Computed values

Within PET-OMat-S (machine-learned potential), cubic perovskite PbZrO3 (pressurized to 2 GPa) (remark: without LO-TO splitting) is found to have a highest optical phonon frequency at Γ of 534 cm-1.
Within vdW-DF-cx, rock-salt RbH (space group Fm-3m) (+1.5% biaxial strain in the (001) plane) (remark: without LO-TO splitting) is found to have a highest optical phonon frequency at Γ of 449 cm-1.
orthorhombic Pb2SnTiSe6 (space group Pmm2) was studied in SevenNet-0 (machine-learned potential) (remark: without LO-TO splitting), where its highest optical phonon frequency at Γ equals 382 cm-1.
Experimentally, PtS2 (P-3m1) has a highest zone-centre phonon of 343 cm⁻¹ (film, Raman). Within PBE+D3(BJ), trigonal PtS2 (space group P-3m1) (ε_[11-20] = -1.5%, uniaxial) (remark: without LO-TO splitting) is found to have a highest optical phonon frequency at Γ of 333 cm-1.
trigonal LiSbTe2 (space group P-3m1) (-3% strain along [0001], no Poisson relaxation) was studied in MACE-MPA-0 (machine-learned potential) (remark: without LO-TO splitting), where its highest optical phonon frequency at Γ equals 232 cm-1.
Within PET-OMAD-S (machine-learned potential), monoclinic Ga2Al2N3P (space group Pm) (remark: without LO-TO splitting) is found to have a highest optical phonon frequency at Γ of 733 cm-1.
orthorhombic ordered Cd0.25Hg0.75S0.25Te0.75 (space group Pmm2) (ε_[100] = +0.75%, uniaxial) was studied in PET-OMAD-S (machine-learned potential) (remark: without LO-TO splitting), where its highest optical phonon frequency at Γ equals 232 cm-1.
rhombohedral GePb4 (space group R-3m) was studied in MACE-MPA-0 (machine-learned potential) (remark: without LO-TO splitting), where its highest optical phonon frequency at Γ equals 157 cm-1.
Within SevenNet-0 (machine-learned potential), rhombohedral CsKH6HfO6 (space group R3) (remark: without LO-TO splitting) is found to have a highest optical phonon frequency at Γ of 3413 cm-1.
rhombohedral Au5Bi (space group R32) was studied in PET-OMat-S (machine-learned potential) (remark: without LO-TO splitting), where its highest optical phonon frequency at Γ equals 125 cm-1.
In the lab, CdO (rocksalt, Fm-3m) shows a highest zone-centre phonon of 262 cm⁻¹ (infrared measurements). wurtzite CdO (space group P63mc) was studied in MACE-MPA-0 (machine-learned potential) (remark: without LO-TO splitting), where its highest optical phonon frequency at Γ equals 422 cm-1.
Within PET-OMAD-S+D3(BJ) (machine-learned potential), rhombohedral LaGaO3 (space group R-3c) (+2.4% isotropic strain within the (0001) plane) (remark: without LO-TO splitting) is found to have a highest optical phonon frequency at Γ of 633 cm-1.
A 2D sheet of GaSbSe2Te was studied in PET-OMat-S+D3(BJ) (machine-learned potential) (remark: without LO-TO splitting), where its highest optical phonon frequency at Γ equals 219 cm-1.
Within DFT (r2SCAN), trigonal GaAl2As2Sb (space group P3m1) (remark: without LO-TO splitting) is found to have a highest optical phonon frequency at Γ of 374 cm-1.
Within PET-OMAD-S (machine-learned potential), CuPt-ordered InP0.5As0.5 (ε_[0001] = -1%, uniaxial) (remark: without LO-TO splitting) is found to have a highest optical phonon frequency at Γ of 309 cm-1.
Te3MoO12 (space group Cmmm) was studied in PET-OMat-S (machine-learned potential) (remark: without LO-TO splitting), where its highest optical phonon frequency at Γ equals 874 cm-1.
Within GFN1-xTB (tight binding), trigonal TiS2 (space group P-3m1) (remark: doubtful: it relaxed to a cell whose proportions differ from the given one's by over 8%; without LO-TO splitting) is found to have a highest optical phonon frequency at Γ of 312 cm-1.
tetragonal ordered NaMg0.5Zn0.5As (space group P-4m2) was studied in DFT-PBEsol (remark: without LO-TO splitting), where its highest optical phonon frequency at Γ equals 305 cm-1.
Within DFT (r2SCAN), Rb5CuSe3 (space group P-62m) (+1% biaxial strain in the (11-20) plane) (remark: without LO-TO splitting) is found to have a highest optical phonon frequency at Γ of 176 cm-1.
When NiSi (Pnma) is measured, the highest zone-centre phonon is 398 cm⁻¹ (film, Raman scattering at room temperature). orthorhombic NiSi (space group Pmmn) (+1.2% isotropic strain within the (100) plane) was studied in DFT-PBEsol (remark: without LO-TO splitting), where its highest optical phonon frequency at Γ equals 396 cm-1.
trigonal CoAg3Cu2Sn6 (space group P-3m1) was studied in MACE-MPA-0 (machine-learned potential) (remark: without LO-TO splitting), where its highest optical phonon frequency at Γ equals 208 cm-1.
LaLi (space group Pm-3m) (on the lattice of LaMg) was studied in DFT (LDA) (remark: without LO-TO splitting), where its highest optical phonon frequency at Γ equals 294 cm-1.
Within DFT-PBEsol, TiPd2Ir (space group Fm-3m) (remark: without LO-TO splitting) is found to have a highest optical phonon frequency at Γ of 135 cm-1.
Within PET-OMat-S (machine-learned potential), monoclinic Mo2Ni3Ag3 (space group Pm) (remark: without LO-TO splitting) is found to have a highest optical phonon frequency at Γ of 232 cm-1.